DFT results

an AgPdCaSi2(100) slab (space group I-4m2) (4.2 Å thick film) was studied in HSE06 hybrid DFT, where its computed band gap equals 0.00 eV.
Within DFT (PBEsol), an AuKRbAs(110) slab (space group Ama2) (4.9 Å thick film) is found to have a computed band gap of 0.21 eV.
Tl9GdTe6 (space group I4/m) was studied in DFT (PBEsol), where its unit-cell edge length a equals 8.783 angstrom and its c lattice constant equals 13.02 angstrom. Experimentally, it has a = 8.87, c = 13.027 Å (polycrystal, powder X-ray diffraction).
Within HSE06 hybrid DFT, a BaLiP(11-20) slab (space group P-6m2) (17.5 Å thick film) is found to have an ionisation energy of 3.00 eV.
A neutral copper interstitial in ZnSn3Cd2O6 (space group Cm) (24-atom cell, μi = μi(pure element)) was studied in MACE-MPA-0+D3(BJ) (machine-learned potential), where its energy of formation equals 1.05 eV.
AgCuZn2 (space group Imma) was studied in SevenNet-0 (machine-learned potential), where its Hill-averaged shear modulus GH equals 13.16 GPa, its Young's modulus (Voigt–Reuss–Hill average) equals 37.72 GPa, its highest zone-center phonon frequency of the computed cell equals 199.4 cm-1, its polycrystalline Poisson's ratio ν (Hill average) equals 0.433, its vL (polycrystal) equals 3.623 km s⁻¹ and its S-wave velocity of the polycrystalline material equals 1.248 km s⁻¹.
BaZnBiSb (space group I4/mmm) was studied in HISS, where its computed band gap equals 0.00 eV.
a MgLiCsS2(100) slab (space group I-4m2) (8.3 Å thick film) was studied in r2SCAN meta-GGA, where its electron affinity (EA) equals 1.67 eV.
Within DFT (PBEsol), an ordered PbS0.4Se0.6(010) slab (space group Immm) (12.1 Å thick film) is found to have an electron affinity (EA) of 3.52 eV.
Within HSE06 hybrid DFT, the neutral nickel vacancy in Ni4Pt (space group I4/m) (supercell of 30 atoms, under nickel-rich conditions) (remark: doubtful: it includes the strain energy of another functional's geometry) is found to have an energy of formation of 0.74 eV.
Within DSH+SOC, ScInGaN3 (space group C2) is found to have a computed widest gap in the density of states around EF of 3.108 eV and a computed energy of the lowest unoccupied state relative to the highest occupied state of 3.108 eV.
Within r2SCAN meta-GGA, alpha-ZrSi (space group Pnma) is found to have a unit-cell edge length a of 7.006 angstrom, a b-axis length of 3.795 angstrom, a c lattice constant of 5.314 angstrom, a crystallographic density Dx of 5.609 g/cm3, a mean nearest-neighbour (NN) spacing of 2.601 angstrom and a smallest interatomic separation of 2.464 angstrom. As measured, it has a = 6.968, b = 3.778, c = 5.291 Å (diffraction, on the paper's own axes) and a density of 5.69 g/cm³ (B27, calculated from X-ray cell).
GaMnIrFe (space group F-43m) was studied in r2SCAN meta-GGA, where its computed band gap equals 0.00 eV.
Within HSE06 hybrid DFT, IrCo3Rh4Mn4Si4 (space group P-43m) (remark: doubtful: it includes the strain energy of another functional's geometry) is found to have an excess enthalpy over a mechanical mixture of F-43m MnRhCoSi and F-43m MnRhIrSi of -14.41 meV atom⁻¹.
Nitrogen substituting for carbon (site 2 of 2) in ordered Si3.5Ge1.5C2 (space group R3) (x_N = 12.5%) was studied in r2SCAN meta-GGA, where its unit-cell edge length a equals 9.039 angstrom, its c lattice constant equals 8.398 angstrom, its average distance from the impurity site to the 4 nearest atoms equals 1.974 angstrom and its relative change in volume per atom equals -0.679 %.
Within r2SCAN meta-GGA, carbon substituting for oxygen in akimotoite (MgSiO3) (substituted fraction x = 1/42) (remark: doubtful: the cell isn't fully relaxed) is found to have an energy of substitution of 9.31 eV.
The neutral cobalt vacancy in AgCoRu6 (space group P4/mmm) (calculated in a cell of 32 atoms) was studied in HSE06 hybrid DFT, where its near-Fermi-level density of states (DOS, window half-width ≈ 0.4 eV) equals 0.991 states/eV per atom.
Within DFT-LDA, the neutral indium vacancy in Al3GaIn2Sb6 (space group P-4m2) (24-atom cell, μi = μi(pure element)) (remark: doubtful: it includes the strain energy of another functional's geometry) is found to have an energy of formation of 2.79 eV.
Within HSEsol, ZnMg2Ba3 (space group P4/mmm) is found to have a computed band gap of 0.00 eV.
AlPd6Ti5 (space group Immm) was studied in r2SCAN meta-GGA, where its near-Fermi-level density of states (DOS, window half-width ≈ 0.4 eV) equals 1.039 states/eV per atom.
monoclinic Ag2CO3 was studied in LAK, where its computed widest gap in the density of states around EF equals 0.960 eV and its computed energy of the lowest unoccupied state relative to the highest occupied state equals 0.960 eV. Measurements on it find a band gap of 2.5 eV (monoclinic).
Within r2SCAN meta-GGA, a slab model of the (001) surface of CuAg4 (~11 Å thick ({103} of the parent tetragonal lattice), outermost Ag replaced by Zn) is found to have a work function of 4.15 eV.
A (110) film of ZnAl3 (about 8 Å thick ({100} on the underlying cubic axes), with Cd for the outermost Al) was studied in HSE06 hybrid DFT, where its computed band gap equals 0.00 eV.
Within HSE06 hybrid DFT, palladium substituting for vanadium in tetragonal VLaO4 (substituted fraction x = 1/6) (remark: doubtful) is found to have a computed widest gap in the density of states around EF of 2.112 eV. When VLaO4 (P21/c) is measured, the optical gap is 3.4 eV (roughly, from a Tauc plot that assumes an indirect gap, at room temperature, by diffuse reflectance, on a polycrystal).